DFT results

Ba2ZrTiO6 (space group Fm-3m) by DFT (PBE) (remark: without LO-TO splitting) -> maximum zone-center phonon frequency (no LO-TO splitting) 749 cm⁻¹
β-gallium(III) selenide (space group Cc), -0.75% biaxial strain in the (001) plane by DFT (PBEsol) -> d_max from Se to its first coordination shell 2.468 Å, perpendicular strain ε⊥ along the (001) normal 0.236 %
In4SbAs3 (space group P-43m) by DFT (PBE) (remark: doubtful; without LO-TO splitting) -> maximum zone-center phonon frequency (no LO-TO splitting) 192 cm⁻¹
NbCr3C4 (space group C2/m), no spin by PW91 -> D(E) averaged from about 0.4 eV below to about 0.4 eV above EF 0.892 states/eV per atom
NiMn (space group R-3m), -1.5% biaxial strain in the (0001) plane by DFT (LDA) -> D(E) averaged from about 0.2 eV below to about 0.2 eV above EF 1.582 states/eV per atom, Fermi-surface average of vF 2.935 10⁵ m/s, energy relative to the unstrained structure 9.949 meV atom⁻¹, mean in-plane normal stress in the tension-positive convention -10.88 GPa
Hg7S5Se2 (space group I-4m2) by hybrid DFT (HSE06) -> theoretical direct band gap 0.202 eV
SnGeSeTe (space group Pmc21), -1% biaxial strain in the (100) plane by r2SCAN+rVV10 -> unit-cell parameter a 4.152 Å, unit cell dimension b 4.532 Å, unit-cell parameter c 11.68 Å, crystallographic density Dx 6.015 g cm⁻³, mean nearest-neighbor separation 2.645 Å, shortest center-to-vertex distance in the Se coordination polyhedron 2.506 Å
GaAl3N2P2 (space group Pm) by HSE06@PBE -> theoretical direct band gap 1.593 eV
Pb3ZrTi2O9 (space group P4mm) by DFT (PBE) -> volume per atom 14 Å³ per atom
CsBa2PI2 (space group P-6m2), +1.12% shear strain between [0001] and [11-20] by PBE+D3 (remark: without LO-TO splitting) -> maximum zone-center phonon frequency (no LO-TO splitting) 217 cm⁻¹
Y4AlN5 (space group R-3m) by DFT (PBEsol) -> volume per atom 13 Å³ per atom
Nd2AlGaO6 (space group R-3), +3% biaxial strain in the (0001) plane, other dimensions held by SevenNet-l3i5 (machine-learned potential) -> energy relative to the unstrained structure 27.92 meV atom⁻¹, mean in-plane normal stress in the tension-positive convention 12.36 GPa
Be3HgS2Te2 (space group R3m) by MACE-MPA-0 (machine-learned potential) -> volume per atom 22 Å³ per atom
Mn2Te3 (space group R-3c), +0.8% biaxial strain in the (0001) plane by WC -> D(E) averaged from about 0.2 eV below to about 0.2 eV above EF 0.740 states/eV per atom, max. atomic spin moment ms 2.840 μB
ordered Cd0.5Zn0.5Br2, ultrathin sheet by DFT (PBE) -> E_vac − E_CBM 3.9 eV
SnO, sheet, -2% biaxial strain in its plane by SevenNet-l3i5 (machine-learned potential) (remark: without LO-TO splitting) -> maximum zone-center phonon frequency (no LO-TO splitting) 424 cm⁻¹
Fe3TlSe3 (space group P63/m) by PET-OMat-S (machine-learned potential) -> bulk modulus 26 GPa
Sn4Se3S5 (space group Cm) by PET-OMAD-S+D3(BJ) (machine-learned potential) (remark: without LO-TO splitting) -> maximum zone-center phonon frequency (no LO-TO splitting) 311 cm⁻¹
cesium cadmium bromide (space group P63/mmc), +2% uniaxial strain along [11-20] by DFT (PBE) -> energy relative to the unstrained structure 0.645 meV atom⁻¹, longitudinal stress in uniaxial tension (+) or compression (−) 0.269 GPa
MnCoNi6 (space group P4/mmm) by DFT (PBE) -> unit-cell parameter a 3.545 Å, unit-cell parameter c 7.120 Å, crystallographic density Dx 8.650 g cm⁻³, mean nearest-neighbor separation 2.488 Å, shortest center-to-vertex distance in the Ni coordination polyhedron 2.482 Å, d_max from Ni to its first coordination shell 2.542 Å
HfV2TiSi4 (space group R3m) by MACE-MPA-0 (machine-learned potential) -> ΔHf -0.4 eV/atom
YScAlN3 (space group Imm2), +2.4% biaxial strain in the (001) plane by DFT (r2SCAN) (remark: doubtful) -> electron band mass 0.35 m_e
Ga3AlN2As2 (space group P3m1), at 5 GPa by PET-MAD-S 1.6 (machine-learned potential) -> volume per atom 16 Å³ per atom
Ga2AsBr (space group R3m), +0.5% biaxial strain in the (0001) plane by PBE0@PBE (remark: doubtful: the step to a band edge, which was taken from another method's bands, may not hold here) -> theoretical direct band gap 2.379 eV
Sc2AlBi3 (space group P-6m2) by DFT (PBE) -> D(E) averaged from about 0.2 eV below to about 0.2 eV above EF 0.357 states/eV per atom
Sr2GaSbO6 (space group Fm-3m), -1% biaxial strain in the (110) plane by RPBE (remark: doubtful: the gap is so narrow that the bands may be inverted) -> electron band mass 0.13 m_e
RuGa3 (space group P42/mnm) by DFT (PBEsol) -> volume per atom 17 Å³ per atom; vs expt.: volume = 17.56 Å³/atom (diffraction)
Mg2SnSiP4 (space group C2) by DFT (PBE) -> ΔHf -0.4 eV/atom
ordered Ta0.75Nb0.25C (space group Cmmm), +2% biaxial strain in the (001) plane by DFT (PBEsol) -> D(E) averaged from about 0.2 eV below to about 0.2 eV above EF 0.340 states/eV per atom, energy relative to the unstrained structure 17.31 meV atom⁻¹, mean in-plane normal stress in the tension-positive convention 12.65 GPa
RuPt2NiGe4 (space group Pm), -4.5% uniaxial strain along [010] by DFT (PBE) -> D(E) averaged from about 0.2 eV below to about 0.2 eV above EF 0.486 states/eV per atom, energy relative to the unstrained structure 6.440 meV atom⁻¹, longitudinal stress in uniaxial tension (+) or compression (−) -1.975 GPa
HfCr12Al3 (space group P4/mmm) by DFT (PBE) -> volume per atom 13 Å³ per atom
SrLa3Co4P4 (space group P4mm) by DFT (PBE) -> volume per atom 21 Å³ per atom